Computed values

DFT (r2SCAN) predicts that Li2CuO2 in C2/m has a net magnetic moment μ of 0.00 μB/atom. Experimentally, Li2CuO2 (Immm) has a saturation moment per atom of 0.198 μB (single crystal, in a saturating field, 1.45 K, pulsed-field magnetization to 60 T).
DFT (PBE) predicts that BeMgN<sub>2</sub>Na<sub>2</sub> in Cmc2<sub>1</sub>, orthorhombic has a calculated direct gap E<sub>g</sub>^dir of 0.10 eV.
DFT (r2SCAN) predicts that Cu<sub>3</sub>KS<sub>2</sub> in C2/m, monoclinic has a net magnetic moment μ of 0.00 μB/atom.
DFT (r2SCAN) gives Br<sub>3</sub>INb in Cm, monoclinic a r2SCAN-calculated ε<sub>inf</sub> of 6.30.
DFT (r2SCAN) gives Ca<sub>3</sub>Fe<sub>2</sub>I<sub>2</sub>O<sub>5</sub> in I4/mmm, tetragonal a mass per unit volume of 4.43 g/cm3, a decomposition energy ΔE<sub>d</sub> (compound minus competing phases) of 30 meV/atom and a cohesive energy E<sub>c</sub> of 4.94 eV/atom.
r2SCAN+U gives F<sub>7</sub>FeNa<sub>2</sub>Ni weberite a ΔH<sub>f</sub> of -2.71 eV/atom.
DFT (PBE) predicts that Cl<sub>2</sub>Gd<sub>2</sub>HN in P-4m2, tetragonal has a largest local moment of 6.76 μ_B, a saturation magnetic polarisation J<sub>s</sub> of 0.00 T and a magnetic energy difference ΔE = E<sub>other</sub> − E<sub>FM</sub> (lowest-energy other order) of -5 meV per magnetic atom.
DFT (PBE) predicts that Sb in P6/mmm, hexagonal has a calculated energy band gap of 0.00 eV. Measurements on Sb (amorphous) find a band gap of 0.1 eV.
DFT (PBE) gives Hf6RuTe2 in P-62m a net magnetic moment μ of 0.00 μB/atom.
r2SCAN+rVV10 predicts that Rb2LiAlF6 in #225 has a V/N of 12.9 Å³ per atom.
r2SCAN+rVV10 predicts that Cs3Rb2CuSb2 in R-3m has a mass per unit volume of 4.46 g/cm3, a decomposition energy ΔE<sub>d</sub> (compound minus competing phases) of -1 meV/atom and a cohesive energy E<sub>c</sub> of 2.23 eV/atom.
DFT (PBE) gives EuLaLiTe<sub>3</sub> in Cmcm, orthorhombic a largest local moment of 6.88 μ_B, a saturation magnetic polarisation J<sub>s</sub> of 0.42 T and a magnetic energy difference ΔE = E<sub>other</sub> − E<sub>FM</sub> (lowest-energy other order) of 0.0 meV per magnetic atom.
DFT (PBE) gives BFe<sub>3</sub>Si<sub>2</sub>Ti<sub>3</sub> in P-62m, hexagonal a V/N of 12.1 Å³ per atom.
DFT (r2SCAN) gives UNiRuSi2 in P4/nmm a V/N of 15.8 Å³ per atom.
DFT (PBE) gives BFeV in P-62m, hexagonal a largest local moment of 0.81 μ_B, a saturation magnetic polarisation J<sub>s</sub> of 0.08 T, a magnitude of the spin polarization at the Fermi level of 16 % and a magnetic energy difference ΔE = E<sub>other</sub> − E<sub>FM</sub> (lowest-energy other order) of -17 meV per magnetic atom.
DFT (r2SCAN) predicts that sinoite (N<sub>2</sub>OSi<sub>2</sub>) has a mass per unit volume of 2.80 g/cm3, a decomposition energy ΔE<sub>d</sub> (compound minus competing phases) of -26 meV/atom and a cohesive energy E<sub>c</sub> of 6.18 eV/atom. Experiment gives it a density of 2.81 g/cm³ (orthorhombic, theoretical density).
r2SCAN+rVV10 gives CuLi<sub>2</sub>Sb in P6<sub>3</sub>/mmc, hexagonal a ΔH<sub>f</sub> of -0.46 eV/atom.
DFT (PBE) predicts that Cl<sub>2</sub>Fe<sub>2</sub>O<sub>4</sub>Sr<sub>3</sub> in I4/mmm, tetragonal has a V/N of 16.5 Å³ per atom.
HSEsol predicts that Al<sub>2</sub>Se<sub>4</sub>Zn in Amm2, orthorhombic has a net magnetic moment μ of 0.00 μB/atom.
r2SCAN+rVV10 gives Ac<sub>6</sub>I<sub>10</sub>Os in P-1, triclinic a net magnetic moment μ of 0.00 μB/atom.
DFT (r2SCAN) predicts that Al<sub>3</sub>Hf<sub>3</sub>Ni<sub>2</sub>Pt in P-62m, hexagonal has a ΔH<sub>f</sub> of -0.82 eV/atom.
hybrid DFT (HSE06) gives BaSi<sub>2</sub> in P4<sub>3</sub>32, cubic a calculated direct gap E<sub>g</sub>^dir of 0.37 eV. When BaSi2 (Pnma) is measured, the smallest direct gap is 1.39 eV (film, 500 nm, 295 K, direct absorption edge from photocurrent spectrum).
r2SCAN+rVV10 gives Cs2PdBr4 in P42/mnm a mass fraction released as Br in the first step of 23.1 %.
DFT (r2SCAN) gives double perovskite Ba<sub>2</sub>CaO<sub>6</sub>Te a mass per unit volume of 6.01 g/cm3, a decomposition energy ΔE<sub>d</sub> (compound minus competing phases) of -103 meV/atom and a cohesive energy E<sub>c</sub> of 5.18 eV/atom. Measurements on Ba2CaO6Te (Fm-3m) find a density of 6.04 g/cm³ (perovskite-type, X-ray density).
DFT (r2SCAN) gives LiTl(CO3)2 in R-3 a V/N of 10.4 Å³ per atom.
DFT (r2SCAN) gives FePO4 in Pna21 a mass per unit volume of 2.19 g/cm3, a decomposition energy ΔE<sub>d</sub> (compound minus competing phases) of 31 meV/atom and a cohesive energy E<sub>c</sub> of 5.32 eV/atom. When FePO4 (α, P3121) is measured, the density is 3.05 g/cm³.
PBEsol, Reuss's bound at 300 K gives B<sub>2</sub>KO<sub>6</sub>Sb in Cc, monoclinic a Reuss lower bound on the bulk modulus at room temperature from GGA-PBEsol of 53.1 GPa.
r2SCAN+rVV10 gives Hf<sub>5</sub>S<sub>10</sub>Sn<sub>2</sub>Te<sub>2</sub> in C2/m, monoclinic a mass per unit volume of 6.00 g/cm3, a decomposition energy ΔE<sub>d</sub> (compound minus competing phases) of 83 meV/atom and a cohesive energy E<sub>c</sub> of 5.41 eV/atom.
r2SCAN+rVV10 predicts that Na<sub>2</sub>Se<sub>4</sub>TlV in I-42m, tetragonal has a net magnetic moment μ of 0.00 μB/atom.
DFT (r2SCAN) gives MnNi<sub>4</sub>Th in P-62m, hexagonal a ΔH<sub>f</sub> of -0.31 eV/atom.
DFT (r2SCAN) gives MnO<sub>6</sub>PtSr<sub>2</sub> in Fm-3m, cubic a largest local moment of 2.57 μ_B, a saturation magnetic polarisation J<sub>s</sub> of 0.35 T, a magnitude of the spin polarization at the Fermi level of 47 % and a magnetic energy difference ΔE = E<sub>other</sub> − E<sub>FM</sub> (lowest-energy other order) of 34 meV per magnetic atom.
DFT (r2SCAN) gives Ni<sub>2</sub>Re<sub>2</sub>Ta<sub>2</sub>W<sub>3</sub> in I4/mmm, tetragonal a ΔH<sub>f</sub> of -0.20 eV/atom.